Calculated properties

CuS2C2O6F6 (P-1, #2) by MACE-MPA-0+D3(BJ) (machine-learned potential) => average volume per atom 13.6 Å³ per atom [experiment: volume 13.02 Å³/atom (diffraction)]
intermetallic MgCuIn4 (I4/mcm, #140), neutral In monovacancy, 24-atom cell, μ_i = μ_i(pure element) by r²SCAN+SOC => energy of formation 0.61 eV
intermetallic Sr2Ni3 (Immm, #71) by DFT-r2SCAN => average volume per atom 20.3 Å³ per atom
Mg3ZnCd2Se3Te3 (Cm) by PBEsol+D3 => average volume per atom 28.8 Å³ per atom
PdAu2 (R-3m), (10-11) surface, 6.1 Å film by DFT-PBEsol => surface energy 1.53 J m-2
Mn2RuSn (F-43m) by DFT-HSE06 => net magnetization 2.00 μB/atom
intermetallic Sr2Rh5Zn5 (Pmmm, #47), substitutional Na impurity at the Sr site (next to 12 Rh and 6 Zn), 1 out of 4 by DFT-HSE06 => density of electronic states g(E) within roughly 0.4 eV on either side of the Fermi level 0.350 states/eV per atom
Cd2Zn3S2Se3 (Imm2, #44), substitutional Ga impurity at the Zn site (next to 2 S and 2 Se), 1 out of 9 by r²SCAN+D4 => substitution energy E_sub 1.65 eV